First-principles data

Compound	Symmetry	Case	measured	Theory	Calculated band gap [eV]
SSeZr	P3̄m1, #164	two-dimensional structure, 2L	SSeZr (P-3m1): band gap = 1.46 eV (single crystal, n-type, approximate)	PBE+D3(BJ)	0.64
NiCu	C2/m	(110) surface, 4.8 Å film	-	GGA-PBE	0.00
cubic BaCl₂	-	-	-	GGA-PBEsol	5.55
GaLiS₂	Pmn2₁, #31	(100) slab, 17.1 Å thick	GaLiS2 (Pna21): optical gap = 4.02 eV (at 80 K, from a Tauc plot of absorption, on a single crystal)	GGA-PBEsol	2.06
O₄TaY	P2₁/c, #14	(010) slab, 4.9 Å thick	bulk O4TaY (phase not stated): optical gap = 5.0 eV (luminescence excitation spectrum)	revTPSS	4.54
LaNbO₈Si₂	I4̄m2, #119	(100) slab, 3.4 Å thick	-	GGA-PBEsol	1.38
NbSSe	Cm	-	-	GGA-PBE	0.00
GaLa₃	Pm3̄m, #221	(111) slab, 8.6 Å thick	bulk GaLa3 (Cu3Au type, Pm-3m): band gap = 0 eV (a metal, no gap)	LDA (VWN)	0.00
zinc-blende GaP	-	(110) slab, 13.5 Å thick	GaP (F-43m): band gap = 2.3 eV (p-type)	HSE06@PBE	1.59
C40 CrSi₂	-	(0001) slab, 6.3 Å thick	bulk CrSi2 (C40, P6222): band gap = 0.35 eV (single crystal)	r²SCAN	0.00
B2 IRb	-	(110) slab, 18.5 Å thick	bulk IRb (rocksalt, Fm-3m): band gap = 6.1 eV	HSE	4.22
corundum-type In₂O₃	-	(0001) slab, 7.4 Å thick	bulk In2O3 (corundum (α), R-3c): optical gap = 3.7 eV	GGA-PBE	1.51